Within PET-OMat-S (machine-learned potential), In$_{2}$Ru$_{2}$LaB (#123) is found to have a volume per atom of 19.0 Å3/atom.
When GdTaO4 (C2/c) is measured, the saturation moment per atom is 1.147 μB (powder, saturating magnetisation at 2 K and 9 T). fergusonite gadolinium tantalate (#15) was studied in PBEsol+SOC, where its net magnetic moment μ equals 1.16 μB per atom.
CoPt$_{2}$W (#63) (at 4 GPa) was studied in HSE06 hybrid DFT, where its DOS within ~0.2 eV of E$_{F}$ equals 0.408 states/eV per atom, its spin polarization near E$_{F}$ equals -6.50 % and its largest local magnetic moment (spin contribution) equals 2.278 μ_B.
PoSe$_{2}$ (#166) was studied in rev-vdW-DF2, where its VRH shear modulus G equals 15.31 GPa, its Young's modulus E in the Hill approximation equals 39.07 GPa, its C$_{11}$ equals 70.62 GPa, its C$_{12}$ equals 21.83 GPa and its C$_{13}$ equals 16.19 GPa.
Within MACE-MPA-0 (machine-learned potential), Zr$_{2}$Hf$_{3}$C$_{4}$N (#160) (remark: without LO-TO splitting) is found to have a highest phonon wavenumber at q = 0 (without LO–TO splitting) of 665 cm^-1.
ZrBi$_{2}$Ag$_{2}$O$_{4}$Se$_{2}$ (#139) (-0.75% biaxial strain in the (001) plane) was studied in HSE06 hybrid DFT, where its optical absorption threshold at 10 per micron equals 2.191 eV, its spectral reflectance at 589 nm equals 34.29 %, its 589 nm refractive index equals 3.812, its 193 nm refractive index equals 1.830 and its extinction coefficient at 193 nm equals 2.015.
Within rev-vdW-DF2, Sn$_{2}$CuPt$_{2}$MnTi$_{2}$ (#115) is found to have a net magnetic moment μ of 0.20 μB per atom.
Within PET-OMat-S (machine-learned potential), SnAuCo$_{2}$ (#123) is found to have a VRH shear modulus G of 61.55 GPa, a Young's modulus E in the Hill approximation of 161.5 GPa, a C$_{11}$ of 229.1 GPa, a C$_{12}$ of 78.68 GPa, a C$_{13}$ of 124.4 GPa and a C$_{33}$ of 176.1 GPa.
CoCu3Al6 (P3m1) (-0.5% uniaxial strain along [1-100]) was studied in DFT (PBEsol), where its DOS within ~0.2 eV of E$_{F}$ equals 0.192 states/eV per atom, its energy relative to the unstrained structure equals 0.235 meV per atom and its applied uniaxial stress (σ > 0 for tension) equals -0.960 GPa.
Within DFT (PBEsol), In$_{2}$B$_{2}$Al$_{3}$As$_{7}$ (#160) is found to have a formation energy per atom of -0.01 eV atom⁻¹.
CoRuW$_{2}$ (#123) was studied in WC, where its theoretical band gap equals 0.00 eV.
Al$_{5}$NiPt$_{2}$Co$_{2}$ (#38) (+1.2% uniaxial strain along [010]) was studied in MACE-MPA-0 (machine-learned potential), where its volume per atom equals 13.0 Å3/atom.
Within DFT (PBEsol), CaCrO3 (Pm-3m) (remark: not the ground state) is found to have a net magnetic moment μ of 0.29 μB per atom.
Within DFT (PBEsol), Pt$_{3}$HfSi$_{4}$ (#6) is found to have a mean first-shell distance ⟨R⟩ for the Pt site of 2.564 Å.
CdRuNi2C (P4/mmm) was studied in HSE06 hybrid DFT, where its DOS within ~0.2 eV of E$_{F}$ equals 0.111 states/eV per atom, its VRH shear modulus G equals 107.2 GPa, its Young's modulus E in the Hill approximation equals 276.4 GPa, its C$_{11}$ equals 327.5 GPa, its C$_{12}$ equals 148.8 GPa and its C$_{13}$ equals 126.7 GPa.
CoMoV$_{3}$Ti$_{3}$ (#42) was studied in r2SCAN meta-GGA, where its DOS within ~0.4 eV of E$_{F}$ equals 1.139 states/eV per atom and its energy per atom referenced to the R$\bar{3}$ atomic arrangement equals 7.929 meV per atom.
In$_{4}$Ag$_{5}$Ni (#12) was studied in PET-OMat-S (machine-learned potential) (remark: without LO-TO splitting), where its highest phonon wavenumber at q = 0 (without LO–TO splitting) equals 208 cm^-1.
Within PBEsol0, ordered Sc$_{0.375}$Ga$_{0.25}$Al$_{0.375}$N (#35) is found to have a theoretical band gap of 4.51 eV.
In the lab, unstrained WC (P-6m2) shows a band gap of 0 eV (a metal, no gap). Within HSE06 hybrid DFT, hexagonal tungsten carbide (+3% uniaxial strain along [11-20], other dimensions held) is found to have a theoretical band gap of 0.00 eV.
W$_{2}$AlTlO$_{8}$ (#164) was studied in DFT (PBEsol) (remark: doubtful), where its electron band mass equals 3.05 mₑ.
Within SOGGA, ZnPt$_{2}$Fe (#123) (+2.4% biaxial strain in the (001) plane) is found to have an average of the two in-plane principal stresses (tension taken as positive) of 5.700 GPa.
PdMnLa$_{4}$N$_{4}$ (#65) was studied in r2SCAN meta-GGA, where its net magnetic moment μ equals 0.35 μB per atom.
Fe$_{7}$ScZr (#8) was studied in r2SCAN meta-GGA, where its lattice parameter a equals 4.835 Å, its cell length b equals 8.454 Å, its lattice constant c equals 6.348 Å, its D$_{calc}$ equals 6.994 g/cm3, its nearest-neighbor distance averaged over all atoms equals 2.544 Å and its interaxial angle β in the conventional cell equals 105.3 deg.
Within HSE06 hybrid DFT, BaZnPbGa2 (Imm2) is found to have a frequency of the lowest Γ-point optical mode (negative values denote imaginary frequencies) of 35.91 cm^-1.
MoZrSi (#139) was studied in PET-OMat-S (machine-learned potential), where its bulk modulus K equals 172 GPa.
Within r2SCAN meta-GGA, zinc-blende BeSe (F-43m) (-3% biaxial strain in the (111) plane, other dimensions held) is found to have a harmonic average of the effective mass of holes over crystal directions of 0.361 mₑ, an energy relative to the unstrained structure of 21.83 meV per atom and an average of the two in-plane principal stresses (tension taken as positive) of -7.116 GPa.
Within PBEsol+DMFT, TiFeSi2 (Fm-3m) (on the lattice of MnFeSi2) is found to have a largest local d moment surviving at long times in the paramagnet of 0.774 μ_B, a maximum equal-time d-shell moment of 1.815 μ_B and a quasiparticle mass renormalization of 1.702.
Within r2SCAN meta-GGA, Co2AlSi2 (P-3m1) (+3.38% shear strain between [1-100] and [11-20]) is found to have a DOS within ~0.2 eV of E$_{F}$ of 0.285 states/eV per atom, an energy relative to the unstrained structure of 5.302 meV per atom and a stress in shear of 4.181 GPa.
Al$_{6}$RuCo$_{5}$ (#65) was studied in PET-OMat-S (machine-learned potential), where its volume per atom equals 11.9 Å3/atom.
Within PBEsol+U+D3(BJ), ZnSc$_{2}$LuN (#123) is found to have a C$_{33}$ of 253.5 GPa, a C$_{44}$ of 80.97 GPa, a Poisson's ratio (Voigt–Reuss–Hill average) of 0.211, an isotropic aggregate V$_{P}$ of 5.754 km/s, a transverse acoustic velocity v$_{T}$ in polycrystalline form of 3.482 km/s and a Debye temperature derived from elastic moduli of 447.5 K.
ordered Ga$_{0.625}$Al$_{0.375}$P (#38) (-2% uniaxial strain along [001]) was studied in DFT (PBEsol), where its volume per atom equals 20.1 Å3/atom.
Within r2SCAN meta-GGA, Ga$_{2}$PdPtSc$_{2}$ (#187) is found to have a volume per atom of 17.1 Å3/atom.